First-principles data

## B2 AlRu in Pm-3m, indium substituting for ruthenium, 1 in 16
HSE06 hybrid DFT results
remark: doubtful: it includes the strain energy of another functional's geometry
substitution energy: 0.3 eV

## Al5P2As2Sb in Cm, (010) surface, 8.0 Å film
SCAN results
ionization potential: 5.6 eV

## Co₂CrGa in Fm-3m
r2SCAN meta-GGA results
electron spin polarization in an energy window around EF: 57.10 %
highest spin magnetic moment among all atomic sites: 1.699 μB

## PtTe5 in Cmmm
PET-MAD-S 1.6 (machine-learned potential) results
ΔEf: -0.2 eV/atom

## Cu2VS4 in P-42m, sheet, 1 layer
HSE06+D3(BJ) results
theoretical band gap Eg: 0.0 eV

## FePt₂ in P6₃/mmc
PBEsol+DMFT results
maximum long-time d-shell magnetic moment in the paramagnetic phase: 2.849 μB
max. instantaneous d moment: 2.998 μB

## PdV2Te6 in C2/m
rVV10 results
ΔEf: -0.3 eV/atom

## ordered ZnS₀.₅Te₀.₅ in Cm
r2SCAN meta-GGA results
unit-cell parameter a: 7.052 Å
b-axis lattice constant: 4.071 Å
unit-cell parameter c: 20.15 Å

## O₄Ra₂Zr in I4/mmm, neutral radium vacancy, 35-atom cell, from the pure elements
DFT (PBEsol) results
ΔEf: 7.5 eV

## CuMnRbTe₂ in F222
HSE06 hybrid DFT results
net magnetic moment μ: 1.0 Bohr magnetons per atom

## CdC₄N₂H₄Cl₂ in C2/m
PET-OMat-S (machine-learned potential) results
mean atomic volume: 14 Å3/atom
expt.: volume 12.78 Å³/atom (295 K, diffraction)

## SnTe₈Ti₄ in R-3m, selenium substituting for tellurium (4-fold site), 1 in 16
HSE06 hybrid DFT results
remark: doubtful: it includes the strain energy of another functional's geometry
substitution energy: -0.7 eV